NbRu₂Zn in Fm3̄m, No. 225
functional: LDA
electronic density of states near the Fermi level (within about 0.2 eV): 0.849 states/eV per atom
average v_F: 3.617 10⁵ m/s

Ni₅Si in P6̄2m, No. 189, +2.25% uniaxial strain along [11-20]
functional: vdW-DF3-opt2
electronic density of states near the Fermi level (within about 0.2 eV): 1.234 states/eV per atom

Rh₃AgCu₂Al₂ in Pmmm, No. 47
functional: r2SCAN
electronic density of states near the Fermi level (within about 0.2 eV): 0.376 states/eV per atom
Voigt–Reuss–Hill shear modulus: 77.96 GPa
Hill Young's modulus E_H: 205.4 GPa
VRH Poisson's ratio: 0.317
v_L (polycrystal): 5.603 km/s
polycrystalline transverse sound velocity: 2.899 km/s

TaW₂S₂Se₄ in P3m1, No. 156, at 4 GPa
functional: TM
electronic density of states near the Fermi level (within about 0.2 eV): 0.297 states/eV per atom

NpPd2Si2 in I4/mmm, +2.4% biaxial strain in the (110) plane
functional: LDA
remark: not the ground state
electronic density of states near the Fermi level (within about 0.2 eV): 2.051 states/eV per atom
spin polarisation in the vicinity of the Fermi level: 71.24 %
highest spin moment of any atom: 3.379 μB

SrIr₂Si₂ in I4/mmm, No. 139, +1.5% uniaxial strain along [100]
functional: vdW-DF-C09
electronic density of states near the Fermi level (within about 0.2 eV): 0.276 states/eV per atom
strain energy: 2.688 meV per atom
axial stress under uniaxial loading (tensile positive): 3.320 GPa

hexagonal FeGe
functional: r²SCAN+SOC
electronic density of states near the Fermi level (within about 0.2 eV): 0.525 states/eV per atom
highest spin moment of any atom: 2.366 μB
magnitude of the largest atomic orbital magnetic moment: 0.047 μB
experiment: ordered moment = 1.6 μB (single crystal, for Fe, 4.2 K, single-crystal neutron diffraction)

Zr6PtSn in Pm-3
functional: HSE06
electronic density of states near the Fermi level (within about 0.2 eV): 0.792 states/eV per atom

Au₃Cd₄ in I4/mmm, No. 139, on the lattice of Au3Ag4
functional: PBEsol
electronic density of states near the Fermi level (within about 0.2 eV): 0.245 states/eV per atom

Ga₂GeN in P6₃/mmc, No. 194, at 6 GPa
functional: BEEF-vdW
electronic density of states near the Fermi level (within about 0.2 eV): 0.349 states/eV per atom

LaPdPb₂ in Cmcm, No. 63
functional: PBEsol
electronic density of states near the Fermi level (within about 0.2 eV): 0.454 states/eV per atom

Ti₂Se₃ in R3̄m, No. 166, +2% uniaxial strain along [11-20], other dimensions held
functional: rVV10
electronic density of states near the Fermi level (within about 0.2 eV): 1.055 states/eV per atom
strain energy: 2.329 meV per atom
axial stress under uniaxial loading (tensile positive): 1.939 GPa

LiScZrCoCu₂Al₃ in Pm, No. 6
functional: PBEsol
electronic density of states near the Fermi level (within about 0.2 eV): 0.764 states/eV per atom

Co6CuAg in Pmm2, at 10 GPa
functional: r²SCAN+rVV10
electronic density of states near the Fermi level (within about 0.2 eV): 0.655 states/eV per atom
spin polarisation in the vicinity of the Fermi level: -58.45 %
highest spin moment of any atom: 2.002 μB

Mn₂CoS₂O₄ in Cm, No. 8, +1.6% uniaxial strain along [010]
functional: rVV10
electronic density of states near the Fermi level (within about 0.2 eV): 0.408 states/eV per atom
spin polarisation in the vicinity of the Fermi level: 90.39 %
highest spin moment of any atom: 2.626 μB
strain energy: 1.116 meV per atom
axial stress under uniaxial loading (tensile positive): 1.916 GPa

La3Rh2NiSn3 in P-62m
functional: HSE06
electronic density of states near the Fermi level (within about 0.2 eV): 0.417 states/eV per atom
Voigt–Reuss–Hill shear modulus: 43.81 GPa
Hill Young's modulus E_H: 114.2 GPa
c11: 144.8 GPa
c12: 66.81 GPa
c13: 72.87 GPa

PdZnO₂ in R3̄m, No. 166, +5.4% shear strain between [1-100] and [0001]
functional: r²SCAN+rVV10
electronic density of states near the Fermi level (within about 0.2 eV): 0.666 states/eV per atom
average v_F: 3.767 10⁵ m/s

ZrNb₂Pt in Ama2, No. 40, at 1.5 GPa
functional: r²SCAN-L
electronic density of states near the Fermi level (within about 0.2 eV): 0.670 states/eV per atom

Zr₂Pt₆B in Fm3̄m, No. 225
functional: SCAN
electronic density of states near the Fermi level (within about 0.2 eV): 0.995 states/eV per atom

In4NSb3 in I222, at 2 GPa
functional: PBEsol
remark: doubtful: the k-mesh, or the interpolation on it, may be too coarse
electronic density of states near the Fermi level (within about 0.2 eV): 0.475 states/eV per atom

ZrRh₂Ga in Fm3̄m, No. 225
functional: HSE06
electronic density of states near the Fermi level (within about 0.2 eV): 0.560 states/eV per atom
average v_F: 4.665 10⁵ m/s

D019 Fe₃Ga in P6₃/mmc, No. 194, +2% uniaxial strain along [0001]
functional: TASK
electronic density of states near the Fermi level (within about 0.2 eV): 0.665 states/eV per atom
spin polarisation in the vicinity of the Fermi level: -47.31 %
highest spin moment of any atom: 2.626 μB
experiment: unstrained Fe3Ga (Fm-3m): ordered moment = 1.5 μB (for Fe, 298 K, site A)

VOCl, two-dimensional crystal, +1.2% biaxial strain in its plane
functional: PBEsol
electronic density of states near the Fermi level (within about 0.2 eV): 0.785 states/eV per atom
spin polarisation in the vicinity of the Fermi level: 99.89 %
highest spin moment of any atom: 1.799 μB
strain energy: 2.594 meV per atom
mean in-plane stress (σ_xx + σ_yy)/2 (negative in compression): 1.846 N/m

BaSrMg₂In₆ in C222, No. 21, -3% biaxial strain in the (001) plane
functional: TM
electronic density of states near the Fermi level (within about 0.2 eV): 0.327 states/eV per atom